{"formula": "HfNiSi", "sg": "F-43m", "case": "at 2 GPa", "xc": "DFT-PBE", "calculated lowest direct bandgap [eV]": 1.178}
{"formula": "calcium magnesium nitride", "sg": "P-3m1", "experiment": "band gap 3.2 eV (trigonal P-3m1, powder, 300 K, diffuse reflectance)", "xc": "GW (G0W0 from PBE)", "calculated lowest direct bandgap [eV]": 3.180}
{"formula": "InAl2As2Sb", "sg": "I-4m2", "case": "with the lattice vectors of GaAl2As2Sb", "xc": "DFT-PBE", "calculated lowest direct bandgap [eV]": 0.842}
{"formula": "rock-salt barium monotelluride", "sg": "Fm-3m", "case": "under biaxial strain of +2% in the (001) plane", "xc": "DFT-r2SCAN", "calculated lowest direct bandgap [eV]": 2.385}
{"formula": "fluorite-type mercury difluoride", "xc": "GW (G0W0 from PBE)", "calculated lowest direct bandgap [eV]": 2.669}
{"formula": "B4C3", "sg": "R-3m", "xc": "HSEsol", "calculated lowest direct bandgap [eV]": 3.219}
{"formula": "trilithium arsenide", "sg": "P6_3/mmc", "case": "with the lattice vectors of Li3P", "xc": "GW (G0W0 from PBE)", "calculated lowest direct bandgap [eV]": 2.855}
{"formula": "MgHgS2", "sg": "P-4m2", "case": "under biaxial strain of -2% in the (001) plane", "xc": "DFT-HSE06", "calculated lowest direct bandgap [eV]": 2.095}
{"formula": "cubic indium monophosphide", "sg": "F-43m", "case": "under biaxial strain of +1% in the (110) plane", "experiment": "unstrained InP (sphalerite, F-43m): band gap 1.3 eV", "xc": "GW (G0W0 from PBE)", "calculated lowest direct bandgap [eV]": 1.121}
{"formula": "carbon", "sg": "Fd-3m", "case": "uniaxial strain ∥ [001]: +0.8%", "experiment": "unstrained C (diamond, Fd-3m): smallest direct gap 7.3 eV", "xc": "DFT-PBEsol", "calculated lowest direct bandgap [eV]": 5.482}
{"formula": "Al2PSb", "sg": "P-4m2", "case": "under uniaxial strain of +2.4% in the [110] direction, other dimensions fixed", "xc": "GW (G0W0 from PBE)", "calculated lowest direct bandgap [eV]": 1.163}
{"formula": "B1 potassium iodide", "experiment": "band gap 6.17 eV", "xc": "DFT-HSE06", "calculated lowest direct bandgap [eV]": 4.915}
{"formula": "lithium calcium germanate", "sg": "I-42m", "case": "under biaxial strain of +1.5% in the (001) plane", "xc": "HSEsol", "calculated lowest direct bandgap [eV]": 5.994}
{"formula": "hexagonal trilithium phosphide", "case": "under biaxial strain of -2% in the (0001) plane", "xc": "GW (G0W0 from PBE)", "calculated lowest direct bandgap [eV]": 2.936}
{"formula": "2H-CuYO2", "sg": "P63/mmc", "xc": "revPBE", "calculated lowest direct bandgap [eV]": 2.548}
{"formula": "gamma-CuBr", "sg": "F-43m", "case": "at 1.5 GPa", "experiment": "CuBr (F-43m) at ambient pressure: band gap 3.08 eV (direct)", "xc": "DFT-PBE", "calculated lowest direct bandgap [eV]": 0.466}